DFT results

Compound; Symmetry; System; Functional; Remark; Result; expt.
AgCuSn2; P-3m1; -; DFT (PBEsol); -; θ_D^el 233.3 K; -
Li₂CaPbO₄ (lithium calcium lead oxide); #121; -; DFT (PBEsol); without LO-TO splitting; highest phonon wavenumber at q = 0 (without LO–TO splitting) 535 cm^-1; -
Cs2NaBiCl6; Fm-3m; on the lattice of Cs2AgBiCl6; PBE0@PBE; -; calculated band gap 5.4 eV; unstrained Cs2NaBiCl6 (Fm-3m): optical gap = 3.1 eV (powder, diffuse reflectance)
RuO₂ (ruthenium oxide); #136; -; DFT (PBEsol); -; "DOS near E_F (about ±0.2 eV) 0.564 states/eV per atom; intraband plasma frequency ω_p (isotropic average) 3.636 eV; in-plane Drude plasma frequency 3.614 eV; unscreened plasma frequency along c 3.680 eV; ρ_0λ averaged over transport directions 11.73 10⁻¹⁶ Ω m²; ab-plane ρ × λ 12.15 10⁻¹⁶ Ω m²"; plasma energy = 5.22 eV (Drude term of Drude-Lorentz fit, bulk), plasma energy = 3.16 eV (in the basal plane, for light polarised along a, at 10 K and at room temperature, from optical reflectivity, on a single crystal)
antiperovskite MgCNi₃; -; biaxially strained by -3% in the (001) plane; MACE-MPA-0 (machine-learned potential); -; cell volume per atom 11 Å³/atom; -
WGeC₂; #156; lattice parameters set to WSiC₂ values; DFT (PBEsol); -; "ab-plane ρ × λ 17.26 10⁻¹⁶ Ω m²; ρ × λ parallel to the c axis 18.59 10⁻¹⁶ Ω m²"; -
RbK₃Cl₄ (rubidium potassium chloride); #221; -; DFT (PBEsol); -; "mass density 2.252 g/cc; ⟨d_NN⟩ 3.167 Å; lattice constant a 6.334 Å; mean nearest-neighbour (NN) distance of potassium for a coordination number of 6 3.167 Å; mean nearest-neighbour (NN) distance of rubidium for a coordination number of 6 3.167 Å"; K0.75Rb0.25Cl (alloy, rock salt, Fm-3m): density = 2.218 g/cm³ (300 K, X-ray density)
GaAl₂P₂As; #119; -; DFT (PBE); doubtful; m_e* 0.36 m_e; -
CoOsAl₂ intermetallic; #123; -; DFT-LDA; -; cell volume per atom 12 Å³/atom; -
NaLiNb₂O₆ (sodium lithium niobium oxide); #146; -; GW (G0W0@PBE); -; calculated band gap 5.9 eV; -
MoGeSi; #43; -; DFT (PBEsol); -; incompressibility 194 GPa; -
B2 ZrRu; -; biaxially strained by -3% in the (001) plane; DFT (PBE); doubtful; Fermi velocity averaged over the Fermi surface 5.940 10⁵ m/s; -